Calculated properties

Hf4S7Se (space group P3m1)
functional: PBE0@PBE
calculated band gap: 1.91 eV

tetragonal SnP
functional: DFT-PBEsol
density of states within about 0.2 eV of the Fermi level: 0.259 states/eV per atom
mean Fermi velocity: 13.13 10⁵ m/s

CuPt-ordered InGaSb2
functional: DFT-PBEsol
density: 5.622 g/cm³
mean distance to the nearest neighbour: 2.695 Å
lattice constant a: 4.467 Å
lattice constant c: 21.95 Å
mean distance from the Sb site to its 4 nearest neighbours: 2.740 Å

rhombohedral TiZrO4 (space group R-3m, no. 166)
functional: DFT-PBE
hole mass (harmonic mean over directions): 0.647 m_e

MoSe2 (space group P21/m)
functional: r²SCAN+D3(BJ)
density: 6.711 g/cm³
mean distance to the nearest neighbour: 2.534 Å
lattice constant a: 5.927 Å
lattice constant b: 3.291 Å
lattice constant c: 12.92 Å
β of the conventional cell: 94.27 °
measured: MoSe2 (hexagonal, P63/mmc): density 6.9 g/cm³ (298 K)

rhombohedral ZrTa4W3C8 (space group R3m, no. 160), (0001) plane strained biaxially by -2.4%, remaining dimensions unchanged
functional: DFT-PBEsol
remark: doubtful
energy relative to the unstrained cell: 32.16 meV/atom

tetragonal MnFePt6 (space group P4/mmm, no. 123), (100) biaxial strain, ε = -1.6%
functional: DFT-PBE
density of states within about 0.2 eV of the Fermi level: 0.806 states/eV per atom
spin polarisation near the Fermi level: 2.19 %
largest spin moment on one atom: 3.765 μB

trigonal Pb2SSe (space group P-3m1, no. 164)
functional: DFT-PBEsol
volume: 33.2 Å³ per atom

tetragonal Pb2TiHfO6 (space group P4/mmm, no. 123), under 4 GPa
functional: DFT-PBEsol
hole mass (harmonic mean over directions): 0.412 m_e

Ba2SbVO6 (space group Pm)
functional: DFT-PBEsol
remark: doubtful: the k-mesh, or the interpolation on it, may be too coarse
largest spin moment on one atom: 0.378 μB

Ge2InSbTe5 (space group P3m1), +1% uniaxial strain along [11-20]
functional: rev-vdW-DF2
mean transverse strain: -0.366 %

hcp Ti
functional: rSCAN
volume: 17.2 Å³ per atom
measured: volume 17.66 Å³/atom (diffraction)

orthorhombic Cd5SSe3Te (space group Imm2, no. 44)
functional: r²SCAN+rVV10
calculated band gap: 0.90 eV

SiZrSnS6 (space group P3m1)
functional: rev-vdW-DF2
volume: 20.3 Å³ per atom

trigonal Ce2SnO6 (space group P-3m1, no. 164)
functional: BLYP+U
remark: doubtful
hole mass (harmonic mean over directions): 2.167 m_e

rhombohedral AgLiCl2 (space group R-3m, no. 166), under uniaxial strain of +1% in the [0001] direction
functional: DFT-PBEsol
mean transverse strain: -0.436 %